DFT results

Q: What does PBEsol give for the (11-26) surface of Y2Ni3Ir (space group R-3m) (no spin)?
A: The E_surf is 1.93 J m⁻².

Task: estimate the r²SCAN result for BiBa2H (space group P4/nmm, No. 129).
Answer: κL along the highest-κ direction at room temperature (r2SCAN, BTE) 1.94 W/m·K

Task: estimate the r²SCAN result for NiNb3(221) (space group Pm-3n, No. 223) (ISPIN = 1).
Answer: E_surf 2.54 J m⁻²

Task: estimate the r2SCAN+rVV10 result for BiSb3Se6 (space group P21/m, No. 11).
Answer: density ρ 6.13 g/cc, ΔE vs. competing phases 23 meV/atom and energy of cohesion 3.02 eV atom⁻¹

Q: What does r²SCAN give for Zr4HfC5 (space group I4/mmm, No. 139)?
A: The incompressibility is 234 GPa.

Task: estimate the r2SCAN+U result for YCrO4 (space group I41/a).
Answer: heat of formation -2.78 eV atom⁻¹

Task: estimate the r²SCAN result for Al4FeSi(001) (space group I4/mcm, No. 140) (ISPIN = 1).
Answer: workfunction 5.02 eV

Task: estimate the r²SCAN result for Sn2Mn3(201) (space group Pnma, No. 62).
Answer: E_surf 1.04 J m⁻²

Q: What does r²SCAN give for Cu3Ti (space group Pmmn, No. 59)?
A: The net magnetization is 0.00 μB/atom.

Task: estimate the r²SCAN result for InAuCa2 (space group P4/mmm, No. 123).
Answer: heat of formation -0.69 eV atom⁻¹

Task: estimate the r2SCAN+rVV10 result for GeSi2Te6 (space group C2/c, No. 15).
Answer: density ρ 4.99 g/cc, ΔE vs. competing phases 59 meV/atom and energy of cohesion 3.20 eV atom⁻¹

As measured, PbTl4Te3 (I4/mcm) has a volume of 31.96 Å³/atom (diffraction).
Q: What does r2SCANh give for PbTl4Te3 (space group I4/mcm, No. 140)?
A: The atomic volume is 33.4 Å^3/atom.

Q: What does r2SCAN+rVV10 give for dolomite-type MgCdC2O6 (space group R-3, No. 148)?
A: The rigidity modulus is 53 GPa and the Young modulus is 139 GPa.

Task: estimate the strained cells' levels (r2SCAN, without spin-orbit coupling) result for AlInAg2Te4 (space group I-4, No. 82).
Answer: conduction-band deformation potential 5.6 eV

Task: estimate the r2SCAN+rVV10 result for Bi2In5Te (space group I4/mcm, No. 140).
Answer: atomic volume 28.5 Å^3/atom

Task: estimate the r2SCAN+rVV10 result for sulphur(010) (space group Pnnm, No. 58).
Answer: E_surf 0.14 J m⁻²

Task: estimate the r2SCAN+rVV10 result for behierite (tantalum orthoborate).
Answer: static dielectric constant 14.1

Task: estimate the r²SCAN result for bismuth oxyselenide(001) (space group I4/mmm, No. 139) (remark: perhaps lowered by a distortion).
Answer: E_surf 0.43 J m⁻²

Task: estimate the strained cells' levels (r2SCAN, without spin-orbit coupling) result for SiBrCl2 (space group C2/m, No. 12).
Answer: conduction-band deformation potential 0.8 eV

Q: What does r²SCAN give for ZrHf3O8 (space group P2, No. 3)?
A: The atomic volume is 12.3 Å^3/atom.

Q: What does PBEsol give for Ti5Sn2 (space group C2/m)?
A: The atomic volume is 17.6 Å^3/atom.

Q: What does r²SCAN give for Ba4SI3 (space group R-3m, No. 166)?
A: The root-mean-square band velocity at EF is 5.05 10⁵ m/s, the unscreened plasma frequency along a is 3.32 eV, the ωp,b is 3.32 eV and the intraband plasma frequency for c-axis polarisation is 2.47 eV.

Q: What does r2SCAN+rVV10 give for Bi2Mg2Sr (space group P-3m1, No. 164)?
A: The heat of formation is -0.75 eV atom⁻¹.

Q: What does r²SCAN give for TbK3F6(11-1) (space group P21/c, No. 14)?
A: The E_surf is 0.36 J m⁻².